- F/Ge$_1$Si$_4$/CN under 2% tensile strain at a hole density of 2×10¹³ cm⁻²: Quantum ESPRESSO (PBE, charged gate) Stark shift of E$_g$ 148 meV, capacitance equivalent thickness 1.75 nm
- sodium-doped CuBr with a dopant concentration of 10^16 cm⁻³, grown at 190 °C and anion share 0.74: HSE (33% exact exchange) defect energies in mass action log10 of the free hole concentration p in cm⁻³ 17.74, log10(compensating charge concentration [cm^-3]) 12.84, log₁₀ of the solubility C$_{sol}$ in cm⁻³ 14.62, dopant supersaturation 0.126 eV
- Ca1 H14 La4 (space group I4/m), element: H, temperature: 600, vacancies: 2: PET-MAD, by classical dynamics log10 H self-diffusivity (or upper limit) in MD simulations with a universal machine-learned force field at T = 600 K and 2% H-site vacancy concentration -5.49 cm²/s, base-10 logarithm of the hydrogen ion conductivity (or its upper limit) at 600 K with 2% vacancies on the hydrogen sublattice from molecular dynamics using a universal machine-learning potential -0.05 S/cm, E$_a$ for H diffusion (2% H-site vacancies, uMLIP-MD) 0.29 eV
- 5 × 10¹⁶ cm⁻³ doped, 0.5 µm thick AlInAs$_2$ layer: golden-rule ionisation rates on PBE orbitals with energies matched to HSE06 threshold for impact ionisation by electrons 3.35 eV
- AcIr2P (space group P6222): PBE density 13.44 g/cc, energy above the convex hull of competing phases -93 meV per atom, cohesive energy 6.36 eV atom⁻¹, total DOS at the Fermi energy 0.26 per eV per atom
- BaPbTi2O6 (space group I4mm): r2SCAN computed band gap 2.37 eV
- Br|Ge3|CN at −1.1% strain with 19×10¹² electrons per cm²: Quantum ESPRESSO (PBE, charged gate) Stark shift of E$_g$ 2 meV, capacitance equivalent thickness 1.37 nm
- GaAs: GaAs with 1 As, 1 Zn and 1 H added, and 2 Ga removed, in charge state −2, structure 064d9c: our DFT code (PBEsol) energy change from the start -2.61 eV
- A-type NiSi$_2$/Si with P on 1/3 of the sites in plane 0 at a doping level of 3 × 10²⁰/cm³: our DFT code (LDA) electron barrier height 0.123 eV, work of separation (WoS) 2.69 J m-2, Fermi-level penetration into the slab's own bands 0.00 eV, decimal logarithm of the specific contact resistivity ρ$_c$ on the p-doped semiconductor -8.76 Ω cm²
- Al$_6$Ga$_{30}$N$_{36}$ with the P–Be pair defect: HSE06 with charge correction, and PBE+U band edges corrected to HSE06 energy of the defect level above the VB edge 1.339 eV, emission energy 1.85 eV
- crystal of ZnO grown under hydrogen at 10^0 bar, anion share 0.8 and a temperature of 700 °C, with lithium doping of 10^18 per cm³: VASP (PBEsol) (remark: hydrogen from H2 or its compound with the anion, whichever gives it the lower chemical potential) acceptor ionization energy 0.234 eV
- GaP:Mg ([Mg] = 1×10¹³ cm⁻³, ε = +0.42%): VASP (r²SCAN) (remark: the next with an even envelope) energy separation to the next level 24.2 meV
- NpRu2Si2 (space group I4/mmm): r2SCAN magnetic moment per atom 0.00 μB per atom
- beta-PdCu (210): r2SCAN surface energy 1.84 J m-2
- Ba1 O9 Si3 Sn1 (space group P-6c2): r2SCAN clamped-ion permittivity ε$_∞$ computed with the r2SCAN functional 2.75
- Cd1 I1 (01-12) (space group P-3m1): r²SCAN+rVV10 surface energy 0.21 J m-2
- Hf1 O3 Pb1 (space group R3c), Vac$_\text{O}$ defect: the study of a defect (r²SCAN, against HSE06's band edges) mid-gap defect formation energy in the most favourable chemical-potential limit 1.54 eV
- Si:Ga (N_Ga = 10^18.7 cm⁻³, T$_{growth}$ = 1200 °C): VASP (PBEsol) (remark: in holes, at the solubility limit) base-10 logarithm of the doping limit per cm³ 20.35
- Cu1 Ga1 La3 S7 (space group P6$_3$): HSE06 computed band gap 0.00 eV
- Ca1 Eu2 Pt2 (space group P-3m1): PBE density 8.06 g/cc, energy above the convex hull of competing phases 189 meV per atom, cohesive energy 4.07 eV atom⁻¹, total DOS at the Fermi energy 1.08 per eV per atom
- Ir1 Lu2 Ni1 (space group Fm-3m): r2SCAN formation enthalpy -0.76 eV atom⁻¹
- H3CO–Si–Si(O)–H dimers at +2% strain: Quantum ESPRESSO (PBE, equivalent core) ΔBE(Si 2p, left atom) 0.63 eV
- O4 Te1 Zr1 (100) (space group P2$_1$/c): r²SCAN+rVV10 ionization potential (semilocal DFT) 5.86 eV, semi-local DFT electron affinity (EA) 1.97 eV
- Co1 Dy1 Ge3 (space group I4mm): r2SCAN density 8.40 g/cc, energy above the convex hull of competing phases 32 meV per atom, total DOS at the Fermi energy 0.29 per eV per atom
- H–Si(NH)–O–Si(O)–OH dimer configuration (ε = +2%): r²SCAN ΔSCF with a full core hole shift of the nitrogen 1s core level -1.50 eV, Si 2p XPS shift of the right-hand atom 2.24 eV
- Sr2AlH4I3 (space group P21): r²SCAN+rVV10 V/N 26.7 Å3/atom
- CuScO2, doped with 10^20.7 cm⁻³ Mg, grown at 1100 °C with anion share 1 and copper share 0.5 and 10^−2 bar of hydrogen, annealed at 400 °C: our DFT code (r²SCAN) (remark: hydrogen from H2 or its compound with the anion, whichever gives it the lower chemical potential) acceptor ionization energy 0.256 eV
- LaNi2 (space group P6/mmm): PBE magnetic moment per atom 0.07 μB per atom
- Ge1 La1 Pt1 (space group I4$_1$md): r2SCAN V/N 23.1 Å3/atom
- zircon-type ScPO$_4$: HSE06 computed band gap 6.70 eV [expt.: optical gap = 7.5 eV (powder, exciton peak in VUV luminescence excitation spectrum)]
- SrB4O7 (space group Pmn21), (010) surface: r2SCAN valence band maximum below the vacuum level 6.32 eV
- Cu3Au-type PdCu$_3$ (111): PBE surface energy 1.29 J m-2